Computed values

| formula | symmetry | theory | result | measured |
|---|---|---|---|---|
| K2CrU2Se6 | C2/m | DFT-HSE06 | theoretical least direct gap 0.56 eV | - |
| Ba2SiP4 | Pnma | DFT-HSE06 | theoretical least direct gap 1.89 eV; theoretical band gap with spin-orbit coupling 1.80 eV | - |
| SrCuTeO5 | C2/c | DFT-r2SCAN | theoretical least direct gap 0.96 eV; theoretical band gap with spin-orbit coupling 0.89 eV | - |
| In2Rh3O8 (indium rhodium oxide) | C2/m | DFT-HSE06 | theoretical least direct gap 0.60 eV | - |
| C4H7ONICl | P-1 | r2SCAN+rVV10 | theoretical least direct gap 2.98 eV; theoretical band gap with spin-orbit coupling 2.89 eV | - |
| TlSrRhF6 | Imma | DFT-HSE06 | theoretical least direct gap 3.22 eV; theoretical band gap with spin-orbit coupling 3.07 eV; theoretical least direct gap with spin-orbit coupling 3.23 eV | - |
| KEuPO4 | Pnma | DFT-HSE06 | theoretical least direct gap 3.39 eV | - |
| rubidium ferrate(VI) | Pnma | DFT-HSE06 | theoretical least direct gap 3.57 eV | - |
| C8H8Cu2Mo4N4O13 | P-1 | r2SCAN+rVV10 | theoretical least direct gap 0.92 eV | - |
| AgBiMo2O8 | I-4m2 | DFT-HSE06 | theoretical least direct gap 3.45 eV; theoretical band gap with spin-orbit coupling 2.94 eV; theoretical least direct gap with spin-orbit coupling 3.03 eV | - |
| CsUPo2 | P63/mmc | DFT-HSE06 | theoretical least direct gap 1.24 eV | - |
| Sr2MgSbAs | Cmc21 | DFT-HSE06 | theoretical least direct gap 1.51 eV; theoretical band gap with spin-orbit coupling 1.35 eV; theoretical least direct gap with spin-orbit coupling 1.41 eV | - |
| C4H12AgNS5 | Cc | DFT-HSE06 | theoretical least direct gap 2.81 eV; theoretical band gap with spin-orbit coupling 2.81 eV | - |
| wolframite-type scandium orthotantalate | - | GW (G0W0 from r2SCAN) | theoretical least direct gap 6.35 eV; quasiparticle weight at valence top 0.76; quasiparticle weight at conduction bottom 0.80; theoretical band gap with spin-orbit coupling 6.34 eV; theoretical least direct gap with spin-orbit coupling 6.34 eV | - |
| CaAl2S4 | Fddd | DFT-HSE06 | theoretical least direct gap 4.72 eV; theoretical band gap with spin-orbit coupling 4.58 eV | optical gap 4.83 eV (at 13 K, by optical absorption, on a single crystal), band gap 4.83 eV (single crystal, 13 K, optical absorption) |
| iron dibromide | Ibam | DFT-HSE06 | theoretical least direct gap 3.63 eV | - |